Simulation summary

formula & symmetry & system & method & remark & computed minimum vertical band gap [eV] & experiment \\
\hline
hexagonal boron nitride & - & -1.5% biaxial strain parallel to (0001) & LDA (VWN) & - & 3.510 & BN (hexagonal (h-BN), P63/mmc): smallest direct gap = 6.4 eV (film, 300 K, photocurrent spectroscopy) \\
rhombohedral SnGeSeTe & R3m, #160 & +3% biaxial strain parallel to (0001) & B3LYP & doubtful: the step to a band edge, which was taken from another method's bands, may not hold here & 0.826 & - \\
orthorhombic NaLiGa$_{2}$Se$_{4}$ & C222$_{1}$, #20 & fixed NaLiAl$_{2}$Se$_{4}$ cell & HSE06@PBE & - & 2.852 & - \\
trigonal ordered Sn$_{0.5}$Si$_{0.5}$C & P3m1, #156 & -1.5% biaxial strain parallel to (0001) & GLLB-SC & - & 3.066 & - \\
B3 aluminum arsenide & - & at a pressure of 3 GPa & B3PW91 & - & 3.634 & AlAs (F-43m) at ambient pressure: smallest direct gap = 3.02 eV \\
tetragonal PbSiC$_{2}$ & I-42d, #122 & fixed SnSiC$_{2}$ cell & HSE06@PBE & - & 2.346 & - \\
tetragonal SrLaGaO$_{4}$ (strontium lanthanum gallate) & I4mm, #107 & fixed SrYGaO$_{4}$ cell & DFT-LDA & - & 3.486 & - \\
trigonal InBN$_{2}$ & P3m1, #156 & - & GGA-PBE & - & 0.768 & - \\
rhombohedral YAlO$_{3}$ (yttrium orthoaluminate) & R-3c, #167 & +1% biaxial strain parallel to (0001) & GGA-PBE & - & 5.032 & - \\
Sb2Te2Se & - & sheet, +2% biaxial strain in its plane & GGA-PBEsol & - & 0.817 & - \\
monoclinic Y$_{2}$AlBN$_{4}$ & Cm, #8 & at a pressure of 7.5 GPa & GGA-PBE & - & 2.202 & - \\
trigonal Bi$_{5}$SbSe$_{2}$Te$_{7}$ & P3m1, #156 & +1% biaxial strain parallel to (0001) & PBEsol+D3(BJ) & doubtful: the gap is so narrow that the bands may be crossed or inverted & 0.101 & - \\
monoclinic ordered Zr$_{0.25}$Ti$_{0.75}$O$_{2}$ & P2/m, #10 & -3% (010) biaxial strain, out-of-plane dimension fixed & HSE & - & 3.784 & - \\
α-germanium telluride & R3m, #160 & - & GGA-PBE & - & 0.489 & - \\
orthorhombic SrZrO$_{3}$ (strontium zirconate) & Amm2, #38 & - & HSE06@PBE & - & 5.666 & - \\
CaAl2Si2-type BaCd$_{2}$As$_{2}$ & - & - & HSE06@PBE & - & 0.927 & band gap = 0.73 eV (powder, photoluminescence) \\